First-principles data

Compound  Symmetry  System  Theory  Volume [Å^3/atom]  experiment
La2PbI2  R-3m  +1% biaxial strain in the (001) plane  rev-vdW-DF2  40.5  -
tetragonal Cd₄PbTe₅  I4/mmm, #139  -  DFT (r2SCAN)  29.5  -
hexagonal Co₄NbTa  P6̄m2, #187  -  MACE-MPA-0 (machine-learned potential)  12.8  -
tetragonal CdTa₂  I4/mmm, #139  -  vdW-DF  19.8  -
trigonal Ni₂LaMgP₂  P3̄m1, #164  -  HSE12s  15.8  -
Sm2CN2O2  P-3m1  -  PET-OMat-S (machine-learned potential)  15.2  -
tetragonal CuIr₅  P4/mmm, #123  -  DFT-PBEsol  13.7  -
rhombohedral Li₂SiSO₆  R3, #146  -  MS2  8.5  -
Ag2CdGeSe3Te  Cm  -1% uniaxial strain along [100]  DFT-PBEsol  26.9  -
rhombohedral MoLi₆O₆  R3̄, #148  -  PET-MAD-S 1.6 (machine-learned potential)  9.3  -
tetragonal Nb₃Se₂  I4/mmm, #139  (001) in-plane biaxial strain of +2%  r2SCAN+D3(BJ)  19.8  -
rhombohedral PbB₂HfO₆  R3̄, #148  -  MACE-MPA-0 (machine-learned potential)  12.6  -
CsAuSe2  P4/mbm  at 1 GPa  DFT-PBEsol  30.2  -
cubic Ga₆Cs  Pm3̄m, #221  -  DFT (r2SCAN)  30.9  -
cubic BaKP  F4̄3m, #216  -  CAM-B3LYP  37.6  -
trigonal Pb₄Si₇C  P3m1, #156  -  hybrid DFT (HSE06)  24.4  -
tetragonal AlAu₃Sr₂Ge₄  P4̄m2, #115  -  vdW-DF3-opt1  21.0  -
Sb2Te3  R-3c  -1% uniaxial strain along [1-100]  hybrid DFT (HSE06)  40.2  unstrained Sb2Te3 (R-3m): volume 31.97 Å³/atom (302 K, diffraction)
Hf2Ir2Co2InSn  P-4m2  -  DFT (r2SCAN)  16.3  -
hexagonal PbZr₂P  P6₃/mmc, #194  (101̄0) in-plane biaxial strain of -1%  PET-MAD-S 1.6 (machine-learned potential)  21.9  -
tetragonal Au₄Zr  I4/m, #87  -  hybrid DFT (HSE06)  18.0  -
Mo2STe3  P3m1  +1% biaxial strain in the (0001) plane  rev-vdW-DF2  23.8  -
monoclinic Ag₁₀AuPt  Cm, #8  -  DFT (r2SCAN)  17.1  -
orthorhombic HfScNO₂  I2₁2₁2₁, #24  (001) in-plane biaxial strain of +1%  hybrid DFT (HSE06)  12.3  -
Ba2SeH2  I4/mmm  -1.6% uniaxial strain along [100]  DFT (r2SCAN)  24.1  -
tetragonal HgGeBi₂  I4̄2d, #122  uniaxially strained by -0.8% along [110]  DFT-PBEsol  34.4  -
monoclinic AgRu₅Ta₄  C2/m, #12  -  PET-MAD-S 1.6 (machine-learned potential)  15.7  -
tetragonal Sn₃NiBa  I4mm, #107  -  SevenNet-l3i5 (machine-learned potential)  26.2  -
2H-molybdenum ditelluride  P6₃/mmc, #194  -  vdW-DF2  30.4  volume 24.96 Å³/atom (diffraction)
CoNiZnO4  Imma  at 2.5 GPa  PET-OMat-S (machine-learned potential)  9.9  -
LaSiO  R-3m  -  DFT-PBEsol  19.6  -
orthorhombic Cu₄Ag₃Al  Pmm2, #25  -  DFT-PBEsol  13.8  -